Calculated properties

Formula & Symmetry & System & Theory & Remark & Result & measured \\
\hline
LaYPtCu & Amm2 & - & DFT (r2SCAN) & - & EPC constant λ 0.536; electron mean free path at 300 K 4.468 nm & - \\
baddeleyite-type NbNO & - & - & optB86b-vdW & - & theoretical energy gap 1.5 eV & NbNO (P21/c): band gap = 2.1 eV (film) \\
ordered W$_{0.5}$Mo$_{0.5}$S$_{1.75}$Se$_{0.25}$ & P3m1 & - & rVV10 & - & bulk modulus B 58 GPa & - \\
anti-K2NiF4-type Ca$_4$Bi$_2$O & - & sheared by +4.5% between the [001] and [110] axes & MACE-MPA-0 (machine-learned potential) & - & total energy per atom referenced to zero strain 5.108 meV per atom; shear stress σ$_s$ 1.273 GPa & - \\
Ba$_2$Hg$_3$Ga & Pmm2 & - & optB88-vdW & doubtful: it includes the strain energy of another functional's geometry & formation enthalpy -0.5 eV atom⁻¹ & - \\
NaCaAsO$_4$ & I$\bar{4}$ & - & SevenNet-0 (machine-learned potential) & - & lowest zone-centre optic mode frequency (negative when imaginary) 117.7 1/cm & - \\
NaTaN2 & R-3m & at 10 GPa & MACE-MPA-0 (machine-learned potential) & - & volume per atom 11 Å³ per atom & - \\
HfAl3 & Pm-3m & at 12 GPa & HISS & without LO-TO splitting & highest Γ-point phonon frequency 378 1/cm & - \\
ordered Mg$_{0.5}$Zn$_{0.5}$KH$_3$ & Fm$\bar{3}$m & - & PET-MAD-S 1.6 (machine-learned potential) & - & formation enthalpy -0.2 eV atom⁻¹ & - \\
HfZr$_4$Zn & P4/mmm & - & DFT-PBEsol & - & density of states N(E) averaged over approximately E$_F$ ± 0.2 eV 1.182 states/eV per atom; G$_{VRH}$ 32.80 GPa; Hill Young's modulus E$_H$ 88.90 GPa; C$_{11}$ 147.4 GPa; C$_{12}$ 60.22 GPa; C$_{13}$ 95.23 GPa & - \\
GaAlSb2 & P3m1 & +2% uniaxial strain along [0001] & WC & - & volume per atom 30 Å³ per atom & - \\
epsilon-indium monoselenide & - & uniaxial strain ∥ [0001]: +2.4%, transverse dimensions constant & r2SCAN+D3(BJ) & - & lowest zone-centre optic mode frequency (negative when imaginary) 13.93 1/cm & - \\
Cu2Sb-type manganese aluminum germanide & - & under biaxial strain of +1% in the (110) plane & MACE-MPA-0 (machine-learned potential) & - & total energy per atom referenced to zero strain 2.046 meV per atom; mean in-plane stress σ$_∥$ (positive = tensile) 2.187 GPa & - \\
ordered In$_{0.25}$Al$_{0.75}$P & P$\bar{4}$m2 & pressure: 1 GPa & evGW0@r2SCAN & - & theoretical energy gap 2.3 eV & - \\
vacancy-ordered double perovskite rubidium hexachlorostannate & - & - & DFT (LDA) & - & formation enthalpy -1.8 eV atom⁻¹ & formation enthalpy = -1529 kJ/mol, or -1.761 eV/atom (powder, 298 K, solution calorimetry) \\
molybdenum trioxide (MoO$_3$) & P$\bar{4}$2$_1$m & - & DFT-PBEsol & - & volume per atom 14 Å³ per atom & MoO3 (Pnma): volume = 12.69 Å³/atom (diffraction) \\
Mg$_2$ZrPt$_4$Ge & P4/mmm & - & OFR2 & - & density of states N(E) averaged over approximately E$_F$ ± 0.2 eV 0.569 states/eV per atom & - \\
Nb$_2$Rh$_2$BiSb & P$\bar{4}$m2 & - & DFT (r2SCAN) & - & volume per atom 20 Å³ per atom & - \\
SnZrCl$_6$ & R$\bar{3}$ & uniaxial [0001] strain of +1.6% & PET-MAD-S 1.6 (machine-learned potential) & - & lowest zone-centre optic mode frequency (negative when imaginary) 30.02 1/cm & - \\
Rb$_2$ZrClI$_3$Br$_2$ & Cm & uniaxial [001] strain of +1% & DFT (r2SCAN) & - & unit cell dimension a 10.66 Å; cell parameter along the b axis 11.66 Å; lattice constant c 7.773 Å; D$_{calc}$ 3.927 g/cc; average nearest-neighbor distance 2.864 Å; minimum distance from Zr to its nearest neighbors 2.454 Å & - \\
PbLa2TiO6 & P21/c & - & SevenNet-l3i5 (machine-learned potential) & without LO-TO splitting & highest Γ-point phonon frequency 602 1/cm & - \\
K3VO4 & I-42m & +2% biaxial strain in the (001) plane, other dimensions held & DFT-PBEsol & - & total energy per atom referenced to zero strain 3.681 meV per atom; mean in-plane stress σ$_∥$ (positive = tensile) 1.410 GPa & - \\
Mg$_2$Al$_2$Te$_4$Se & P$\bar{3}$m1 & - & HSE06+D3 & - & theoretical minimum direct energy gap 1.746 eV & - \\
Ca$_2$Co$_3$Au & R$\bar{3}$m & under biaxial strain of -2% in the (10$\bar{1}$0) plane & hybrid DFT (HSE06) & - & magnetic moment 0.7 μB per atom & - \\
ordered HgS$_{0.25}$Se$_{0.5}$Te$_{0.25}$ & P$\bar{4}$m2 & - & r2SCAN+D4 & - & formation enthalpy -0.2 eV atom⁻¹ & - \\
PdAgSn$_4$ & P4/mmm & - & hybrid DFT (HSE06) & - & formation enthalpy -0.2 eV atom⁻¹ & - \\
ordered Cs$_{2.5}$Na$_{0.5}$H$_2$F & Cmmm & - & hybrid DFT (HSE06) & - & theoretical energy gap 3.6 eV & - \\
SrPt4Ag & F-43m & on the lattice of CaPt4Ag & hybrid DFT (HSE06) & - & theoretical energy gap 0.0 eV & - \\
Au$_2$NiIn & I$\bar{4}$m2 & - & WC & - & density of states N(E) averaged over approximately E$_F$ ± 0.2 eV 0.498 states/eV per atom; Fermi-surface average of v$_F$ 6.570 10⁵ m/s & - \\
ε-Ag3Sn & Pmmn & +2% biaxial strain in the (001) plane, other dimensions held & DFT (r2SCAN) & - & average nearest-neighbor distance 2.975 Å; minimum distance from Ag to its nearest neighbors 2.972 Å; maximum first-shell bond length around silver 3.072 Å & - \\
Cu$_2$ZnPbSe$_4$ & I$\bar{4}$ & - & hybrid DFT (HSE06) & - & volume per atom 24 Å³ per atom & - \\
SbTeSe$_4$ & P2/m & - & DFT (r2SCAN) & - & volume per atom 27 Å³ per atom & - \\